Calculated properties

Task: estimate the DFT (PBEsol) result for a neutral Fe vacancy in LaFeSi [P4/nmm] (24-atom cell, from the pure elements).
Answer: formation energy 1.53 eV

Task: estimate the DFT (PBEsol) result for a neutral Cr vacancy (site 1 of 2) in TaCr2 [P63/mmc] (36-atom cell, Ta-rich).
Answer: formation energy 2.91 eV

Task: estimate the AM05 result for monoclinic Si<sub>5</sub>C<sub>3</sub>SnGe [Cm] (remark: doubtful: it includes the strain energy of another functional's geometry).
Answer: formation energy 0.24 eV/atom

Q: What does DFT (PBEsol) give for tetragonal ordered LiIn<sub>0.5</sub>Al<sub>0.5</sub>Se<sub>2</sub> [I-4]?
A: The lattice constant a is 5.923 Å and the lattice constant c is 11.16 Å.

Q: What does r2SCAN meta-GGA give for monoclinic ordered In<sub>0.5</sub>Al<sub>0.5</sub>As<sub>0.25</sub>P<sub>0.5</sub>Sb<sub>0.25</sub> [Pm]?
A: The volume is 25.7 Å³/atom.

Q: What does DFT-LDA give for orthorhombic Pb<sub>2</sub>SnS<sub>3</sub>(001) surface [Immm] (t<sub>film</sub> = 12.4 Å)?
A: The surface energy is 0.47 J/m2.

Task: estimate the PET-OMAD-S (machine-learned potential) result for a neutral Si-site vacancy (V<sub>Si</sub>) (site 2 of 5) in trigonal TaSi<sub>5</sub>C<sub>6</sub> [P3m1] (48-atom host supercell, chemical potentials taken from the elemental phases).
Answer: formation energy 6.10 eV

Q: What does DFT (PBEsol) give for the (11-20) surface of TiMoN [P3m1] (6.0 Å film)?
A: The surface energy is 2.90 J/m2.

Q: What does PBE0@PBE give for the (100) surface of KLiZnS2 [I-4m2] (5.9 Å film)?
A: The calculated smallest direct gap is 3.134 eV.

Q: What does LAK give for monoclinic Ge<sub>6</sub>SnC [Cm] (remark: doubtful: it includes the strain energy of another functional's geometry)?
A: The energy of mixing from Ge3Sn and Ge3C in the P3m1 structure is 31.66 meV/atom.

Q: What does PET-OMat-S (machine-learned potential) give for monoclinic Cd<sub>2</sub>Ba<sub>3</sub>Sb<sub>4</sub>(010) surface [C2/m] (t<sub>film</sub> = 9.9 Å)?
A: The surface energy is 0.46 J/m2.

Task: estimate the PET-OMat-S (machine-learned potential) result for a neutral H interstitial in InAlNSb [P3m1] (36-atom cell, from the pure elements).
Answer: formation energy -0.24 eV

Q: What does SevenNet-l3i5 (machine-learned potential) give for monoclinic ordered Hf<sub>0.5</sub>Zr<sub>0.5</sub>N(010) surface [C2/m] (t<sub>film</sub> = 6.4 Å)?
A: The surface energy is 1.95 J/m2.

Task: estimate the DFT (PBEsol) result for the (001) surface of AgCu2Sn [Cmcm] (8.8 Å film).
Answer: surface energy 0.94 J/m2

Task: estimate the DFT (PBE) result for the (110) surface of rock-salt PbSe [Fm-3m] (6.5 Å film).
Answer: work function 4.39 eV

Q: What does DFT (PBE) give for a neutral Ni vacancy (site 1 of 3) in V13Ni3 [P4/mmm] (32-atom cell)?
A: The density of states within about 0.4 eV of the Fermi level is 1.192 states/eV per atom.

Q: What does DFT (PBEsol) give for Zn substituting for In (next to 1 In and 3 Se) in In2Ga2S3Se [P3m1] (under +1.5% of biaxial strain in the (0001) plane, 1 in 8) (remark: doubtful)?
A: The net spin moment of the cell is 0.002 μB and the largest spin moment on one atom is 0.000 μB.

Task: estimate the DFT (PBE) result for LiSbSe2 [Cm].
Answer: calculated band gap 0.19 eV

Task: estimate the WC result for the (111) surface of Mg3Sc [Pm-3m] (5.2 Å film).
Answer: calculated band gap 0.00 eV

Task: estimate the HSE06 hybrid DFT result for a (001) film of ZnWO4 (about 7 Å thick, with Se for the outermost O).
Answer: electron affinity 4.47 eV

Task: estimate the revPBE result for orthorhombic VTaO<sub>5</sub>(100) surface [Pmn2<sub>1</sub>] (t<sub>film</sub> = 7.5 Å).
Answer: ionization energy 6.50 eV

Q: What does DFT (PBE) give for the (11-20) surface of MgHgSeTe [R3m] (6.7 Å film) (remark: doubtful: it includes the strain energy of another functional's geometry)?
A: The surface energy is 0.29 J/m2.

Measurements on bulk HfO2 (monoclinic, P21/c) find a smallest direct gap of 5.61 eV (powder, 300 K, diffuse reflectance).
Q: What does HSE06@PBE give for t-HfO<sub>2</sub>(100) surface (t<sub>film</sub> = 5.3 Å)?
A: The calculated smallest direct gap is 4.115 eV.

Q: What does DFT (PBE) give for a neutral As-on-P antisite (As<sub>P</sub>) in CuPt-ordered GaP<sub>0.5</sub>As<sub>0.5</sub> (simulation box of 28 atoms)?
A: The mean outward shift of the defect site's first shell of neighbours is 0.068 Å and the largest shift of a host atom is 0.069 Å.